How well do first-principles methods describe clinohedrite (CaZnSiO4·H2O)?

Density
- measured: 3.33 g/cm³ (clinohedrite, measured specific gravity)
- measured: 3.25 g/cm³ (clinohedrite, calculated from unit cell, X-ray)
- measured: 3.3 g/cm³ (clinohedrite, single crystal)
- calculated, r²SCAN+rVV10: 3.39 g/cm³
- calculated, DFT (PBEsol): 3.38 g/cm³
- calculated, r2SCAN meta-GGA: 3.35 g/cm³
- calculated, PBE0: 3.32 g/cm³

Volume
- measured: 10.56 Å³/atom (diffraction)
- measured: 10.78 Å³/atom (diffraction)
- calculated, DFT (PBEsol): 10.59 Å³/atom
- calculated, r2SCAN meta-GGA: 10.68 Å³/atom
- calculated, r²SCAN+rVV10: 10.56 Å³/atom
- calculated, PBE0: 10.77 Å³/atom